According to GGA-PBEsol, F4Na2O2W in C2/m has a mean atomic volume of 15.5 Å³ per atom. In the lab, F4Na2O2W (Pbcn) shows a volume of 13.99 Å³/atom (diffraction).
According to DD-r2SCANH, CaF2 (calcium difluoride) in Fm-3m (+1.12% shear strain between [110] and [001]) has a theoretical band-gap energy of 12.77 eV. Experiment gives unstrained CaF2 (Fm-3m) a band gap of 11.6 eV (band edge from absorption shoulder above the 11.2 eV exciton peak, VUV optical spectroscopy).
According to BEEF-vdW, Hf2S3Sn2Te5 in P1 has a theoretical band-gap energy of 0.00 eV.
According to SevenNet-l3i5 (machine-learned potential), FNa3O4 in I4/mmm has a formation energy of -1.24 eV/atom.
At the OFR2 level, Au3PdTi2 in P4mm (on the lattice of Zr2PdAu3) shows a theoretical band-gap energy of 0.00 eV.
According to SevenNet-0 (machine-learned potential), Ag4NiPd in Pmmm has a bulk modulus K of 108 GPa.
According to SevenNet-0 (machine-learned potential), MoRu4Sc3 in P4/mmm (remark: without LO-TO splitting) has an ω_max(Γ) of 290 cm-1.
According to HSE06+D3, MgTe in R-3m (+1% uniaxial strain along [11-20]) has a theoretical band-gap energy of 2.79 eV. As measured, unstrained MgTe (phase not stated) has a band gap of 3.49 eV.
According to r²SCAN, Li2NO4Tl in I-42m has a mean atomic volume of 11.4 Å³ per atom.
At the LDA level, Ge2P6SiZn3 in C2 shows a directional harmonic mean hole mass ⟨1/mh*⟩⁻¹ of 0.199 m₀ and a ZnGeP2–ZnSiP2 mixing energy (P-4m2 endmembers as reference) of -0.488 meV atom⁻¹.
At the GGA-PBEsol level, Ta4WMoAg2 in Amm2 (on the lattice of Ta4WMoRu2) shows a density of states N(E) averaged over approximately EF ± 0.2 eV of 0.743 states/eV per atom.
According to HISS, HfN4Ti2V in Cmmm has a theoretical band-gap energy of 0.00 eV.
According to r²SCAN, F2Lu2OSe in R-3m (-2% biaxial strain in the (11-20) plane) has a theoretical Eg^dir of 3.358 eV.
At the r²SCAN level, AgF6PbRb in P312 (on the lattice of CsAgPbF6) shows a softest optical mode frequency at q = 0 (negative if unstable) of 39.45 cm-1, a mean electronic dielectric constant ε∞ of 2.054 and a long-wavelength index of refraction (isotropic average) of 1.433.
According to GGA-PBEsol, CuHfSc in I4mm has a bulk modulus K of 96 GPa.
At the r2SCAN+rVV10 level, AgAl2CuO4 in P-6m2 (-2.4% biaxial strain in the (0001) plane) shows a theoretical band-gap energy of 1.24 eV.